## C$_2$SiTi (No. 156)
PBE results
remark: without LO-TO splitting
highest Γ-point phonon frequency: 714 1/cm

## ordered Ge$_{0.5}$Sn$_{0.5}$O$_2$ (No. 65), ε_[010] = -3%, uniaxial
LDA results
remark: without LO-TO splitting
highest Γ-point phonon frequency: 839 1/cm

## BrClTi (No. 129)
PBE results
remark: without LO-TO splitting
highest Γ-point phonon frequency: 220 1/cm

## NaTi2CP (P4mm)
MACE-MPA-0 (machine-learned potential) results
remark: without LO-TO splitting
highest Γ-point phonon frequency: 459 1/cm

## rubidium silver bismuth chloride Rb$_2$AgBiCl$_6$ (No. 123)
PET-MAD-S 1.6 (machine-learned potential) results
remark: without LO-TO splitting
highest Γ-point phonon frequency: 250 1/cm

## 1T-NbSe$_2$, -3% (0001) biaxial strain
optB88-vdW results
remark: without LO-TO splitting
highest Γ-point phonon frequency: 312 1/cm

## Ta-W-Re compound TaW$_2$Re (No. 216)
PET-OMat-S (machine-learned potential) results
remark: without LO-TO splitting
highest Γ-point phonon frequency: 182 1/cm

## chromium selenide CrSe$_2$ (No. 194), -1% (0001) biaxial strain
rev-vdW-DF2 results
remark: without LO-TO splitting
highest Γ-point phonon frequency: 397 1/cm

## InAlAsSb (R3m), -3.6% biaxial strain in the (0001) plane, other dimensions held
PET-OMAD-S (machine-learned potential) results
remark: without LO-TO splitting
highest Γ-point phonon frequency: 367 1/cm

## calcium beryllium fluoride Ca$_3$BeF$_8$ (No. 65)
PBE results
remark: without LO-TO splitting
highest Γ-point phonon frequency: 453 1/cm

## ZrTiO4 (I-4m2), -1% biaxial strain in the (001) plane
LDA results
remark: without LO-TO splitting
highest Γ-point phonon frequency: 703 1/cm
experiment: unstrained ZrTiO4 (alloy, Pbcn): highest zone-centre phonon 799 cm⁻¹ (Raman spectroscopy)

## LiTaO3 (Pm-3m)
PBE results
remark: without LO-TO splitting
highest Γ-point phonon frequency: 589 1/cm

## ordered NaTa$_{0.5}$Nb$_{0.5}$O$_3$ (No. 146), -1.5% (0001) biaxial strain
SevenNet-0+D3(BJ) (machine-learned potential) results
remark: without LO-TO splitting
highest Γ-point phonon frequency: 924 1/cm

## rutile GeO$_2$
rigid-ion Morse (force field) results
remark: without LO-TO splitting
highest Γ-point phonon frequency: 975 1/cm
experiment: highest zone-centre phonon 873 cm⁻¹ (rutile-type, 300 K, micro-Raman spectroscopy)

## strontium gold arsenide SrAuAs (No. 194), +3% (10-10) biaxial strain
PET-OMat-S (machine-learned potential) results
remark: without LO-TO splitting
highest Γ-point phonon frequency: 146 1/cm

## CuScTe2 (R-3m)
PBE results
remark: without LO-TO splitting
highest Γ-point phonon frequency: 212 1/cm

## ordered In$_{0.5}$Al$_{0.5}$As$_{0.375}$Sb$_{0.625}$ (No. 25)
PET-OMat-S (machine-learned potential) results
remark: without LO-TO splitting
highest Γ-point phonon frequency: 319 1/cm

## HfZr2SnO8 (Amm2)
MACE-MPA-0 (machine-learned potential) results
remark: without LO-TO splitting
highest Γ-point phonon frequency: 673 1/cm

## indium oxide In$_2$O$_3$ (No. 160)
PBE results
remark: without LO-TO splitting
highest Γ-point phonon frequency: 571 1/cm
experiment: In2O3 (cubic bixbyite, Ia-3): highest zone-centre phonon 628 cm⁻¹ (powder, 300 K, Raman scattering)

## Mo-Ni compound MoNi (No. 123), +1.6% (001) biaxial strain
PBEsol results
remark: without LO-TO splitting
highest Γ-point phonon frequency: 232 1/cm

## Mo-Al compound MoAl$_2$ (No. 225)
r²SCAN results
remark: doubtful; without LO-TO splitting
highest Γ-point phonon frequency: 275 1/cm

## AsBiSe$_4$ (No. 8)
PET-OMat-S (machine-learned potential) results
remark: without LO-TO splitting
highest Γ-point phonon frequency: 219 1/cm

## RhAl3 (Pm-3m), +2% uniaxial strain along [111], other dimensions held
PET-OMat-S (machine-learned potential) results
remark: without LO-TO splitting
highest Γ-point phonon frequency: 352 1/cm

## gold indium vanadium selenide AuInV$_4$Se$_8$ (No. 216)
MACE-MPA-0 (machine-learned potential) results
remark: without LO-TO splitting
highest Γ-point phonon frequency: 255 1/cm